La2SiO2 (I4/mmm, tetragonal) | r2SCAN meta-GGA | largest atomic moment 0.56 μB | magnetisation 0.00 T | lead of parallel spins over the best other order -35 meV per magnetic atom
KCoH3 (P63/mmc, hexagonal) | r2SCAN meta-GGA (remark: the magnetic order is undecided) | largest atomic moment 0.95 μB | magnetisation 0.00 T | size of the spin polarisation at Fermi level 0.00 % | lead of parallel spins over the best other order -3 meV per magnetic atom
Sr2Ti6O13 (C2/m, monoclinic) | r2SCAN meta-GGA | largest atomic moment 0.26 μB | magnetisation 0.00 T | lead of parallel spins over the best other order -21 meV per magnetic atom
Ti3Co2Ga3 (P-62m, hexagonal) | r2SCAN meta-GGA | largest atomic moment 0.93 μB | magnetisation 0.00 T | size of the spin polarisation at Fermi level 0.00 % | lead of parallel spins over the best other order -33 meV per magnetic atom
LaRu5 (P6/mmm, hexagonal) | r2SCAN meta-GGA | largest atomic moment 1.20 μB | magnetisation 0.54 T | size of the spin polarisation at Fermi level 2 % | lead of parallel spins over the best other order 20.5 meV per magnetic atom
FeCo (R-3m, rhombohedral) | r2SCAN meta-GGA | largest atomic moment 2.99 μB | magnetisation 2.38 T | size of the spin polarisation at Fermi level 57 % | lead of parallel spins over the best other order 225 meV per magnetic atom [measured: Fe0.5Co0.5 (alloy): ordered moment 2.9 μB (for Fe, neutron diffraction); FeCo (phase not stated): saturation magnetisation 2.4 T (Permendur, nominal 50% Co 50% Fe)]
MnGa2F6 (C2/c) | r2SCAN+U | largest atomic moment 4.26 μB | magnetisation 0.00 T | lead of parallel spins over the best other order -1 meV per magnetic atom
antiperovskite Fe3RhN | r2SCAN meta-GGA | largest atomic moment 2.74 μB | magnetisation 1.98 T | size of the spin polarisation at Fermi level 78 % | lead of parallel spins over the best other order 115.6 meV per magnetic atom [measured: net moment 1.66 μB/atom (from the saturation magnetisation)]
AgCoPO4 (Pnma) | r2SCAN+U+rVV10 | largest atomic moment 2.61 μB | magnetisation 0.00 T | lead of parallel spins over the best other order -8 meV per magnetic atom
Y2CoSe (Cmcm) | r2SCAN meta-GGA | largest atomic moment 1.57 μB | magnetisation 0.00 T | size of the spin polarisation at Fermi level 0.00 % | lead of parallel spins over the best other order -54 meV per magnetic atom
cubic perovskite EuPdH3 | r2SCAN meta-GGA | largest atomic moment 6.74 μB | magnetisation 1.49 T | size of the spin polarisation at Fermi level 50 % | lead of parallel spins over the best other order 6 meV per magnetic atom
W2Mn3Si (P63/mmc, hexagonal) | r2SCAN meta-GGA | largest atomic moment 1.90 μB | magnetisation 0.00 T | size of the spin polarisation at Fermi level 0.00 % | lead of parallel spins over the best other order -23 meV per magnetic atom
TbFeAl4 (P21/m) | r2SCAN meta-GGA (remark: 4f moments left out) | largest atomic moment 1.87 μB | magnetisation 0.00 T | size of the spin polarisation at Fermi level 0.00 % | lead of parallel spins over the best other order -73.3 meV per magnetic atom
V2Si2O7 (P-1, triclinic) | r2SCAN meta-GGA | largest atomic moment 1.53 μB | magnetisation 0.00 T | lead of parallel spins over the best other order -5 meV per magnetic atom
Al2VTe4 (P-3m1, trigonal) | r2SCAN+rVV10 | largest atomic moment 2.56 μB | magnetisation 0.00 T | lead of parallel spins over the best other order -6 meV per magnetic atom
Cu2Mn3O8 (C2/m, monoclinic) | r2SCAN meta-GGA | largest atomic moment 2.50 μB | magnetisation 0.00 T | lead of parallel spins over the best other order -2 meV per magnetic atom